First-principles data

At the r²SCAN level, LiAu3Ga in P21/m (no spin) shows a volume of 16.9 Å³ per atom.
At the r²SCAN level, YSc2N3 in P-3m1 shows a volume of 12.4 Å³ per atom.
At the HSE06 level, SrAg2GeSe4 in I222 shows a volume of 26.0 Å³ per atom.
At the r2SCAN+rVV10 level, TaSe2 in P-6m2 shows a volume of 22.3 Å³ per atom. As measured, TaSe2 (P63/mmc) has a volume of 21.75 Å³/atom (diffraction).